Calculated properties

RPBE run on NiB [P63/mmc] finished: volume = 8.8 Å^3/atom [measured: NiB (Cmcm): volume = 8.02 Å³/atom (diffraction)]
GGA-PBEsol run on tetragonal LiAgO [P4/mmm], at 2.5 GPa finished: mean density of states in a window of roughly ±0.2 eV centred on EF = 0.097 states/eV per atom
GGA-PBE run on tetragonal Ni6FeMn [P4/mmm], +0.8% uniaxial strain along [001] finished: net magnetization = 1.25 μB/atom
GGA-PBEsol run on monoclinic In2TeS [P2_1/m] finished: effective mass of electrons = 0.24 m_e
GGA-PBEsol run on CdBi2 [I4122] finished: mass per unit volume = 8.857 g/cc, mean NN distance = 2.941 angstrom, lattice constant a = 8.734 angstrom, cell parameter along the c axis = 5.214 angstrom, avg. NN distance at the Bi site (4 neighbors) = 2.989 angstrom
HSE06@PBE run on Ga2TeSe, free-standing 2D crystal, +2% uniaxial strain along a shortest lattice vector, other dimensions held (remark: doubtful) finished: electron affinity χ = 4.28 eV
GGA-PBE run on rock-salt scandium phosphide [Fm-3m] finished: volume = 18.8 Å^3/atom [measured: volume = 18.74 Å³/atom (diffraction)]
GGA-PBE run on cubic CaTiO3 [Pm-3m], -1% biaxial strain in the (001) plane finished: elastic strain energy = 2.977 meV per atom, average of the two in-plane principal stresses (tension taken as positive) = -3.972 GPa
PET-MAD-S 1.6+D3(BJ) (machine-learned potential) run on trigonal SnTiS4 [P-3m1], +2.4% biaxial strain in the (0001) plane finished: wavenumber of the lowest-lying optical phonon at the Brillouin zone centre (negative if imaginary) = 32.83 cm⁻¹
MS2 run on β-SrSi2 [I41/amd], +2.4% uniaxial strain along [001], other dimensions held finished: mean density of states in a window of roughly ±0.2 eV centred on EF = 0.285 states/eV per atom
MACE-MPA-0 (machine-learned potential) run on tetragonal NbTiPb2O6 [P4/mmm], -4.5% uniaxial strain along [110] finished: volume = 13.1 Å^3/atom
GGA-PBEsol run on tetragonal TiZrCa2O6 [P4/mmm] finished: computed VBM–CBM gap = 1.66 eV
revPBE run on orthorhombic VTi2ZrSi4 [Pmmm], at 12 GPa finished: computed VBM–CBM gap = 0.00 eV
GGA-PBEsol run on tetragonal Al6MoTi [P4/mmm], -3.6% biaxial strain in the (001) plane finished: lattice constant a = 3.654 angstrom, cell parameter along the c axis = 8.554 angstrom, mass per unit volume = 4.446 g/cc, mean NN distance = 2.583 angstrom, minimum first-shell distance around Mo = 2.583 angstrom, maximum first-shell bond length around molybdenum = 2.826 angstrom
GGA-PBEsol run on tetragonal TlCu2Se2 [I4/mmm], +1.5% uniaxial strain along [100] finished: volume = 20.3 Å^3/atom
SevenNet-0 (machine-learned potential) run on rhombohedral Mn2SSe [R-3m], +3% biaxial strain in the (0001) plane (remark: without LO-TO splitting) finished: highest Γ-point phonon frequency = 228 cm⁻¹